Calculated properties

Crystal, experiment, Theory, Mean atomic volume [Å3/atom]
bcc Au, Au (Fm-3m): volume 16.96 Å³/atom (diffraction), SCAN, 17.4